| Compound | Space group | Case | Method | Aqueous decomposition free energy ΔG_pbx at 0 V and pH 7 [eV/atom] | Proportion of atoms other than O and H forming aqueous or gaseous species at 0 V and pH 7 [%] | PBR based on oxygen-containing solid products (pH 7, 0 V) |
|---|---|---|---|---|---|---|
| Ca9Pd | P-31m | pH: 7 | a Pourbaix diagram (r²SCAN, with tabulated energies of ions and oxides) | 4.57 | 90 | 0.0 |
| Ca7ZrIrZn | Cmcm | pH: 7 | a Pourbaix diagram (r²SCAN, with tabulated energies of ions and oxides) | 4.14 | 80 | 0.1 |
| Ba2Pd | P42/mnm | pH: 7 | a Pourbaix diagram (r²SCAN, with tabulated energies of ions and oxides) | 3.11 | 67 | 0.0 |
| layered LiTiO2 | R-3m | pH: 7 | a Pourbaix diagram (r²SCAN, with tabulated energies of ions and oxides) | 0.35 | 50 | 0.9 |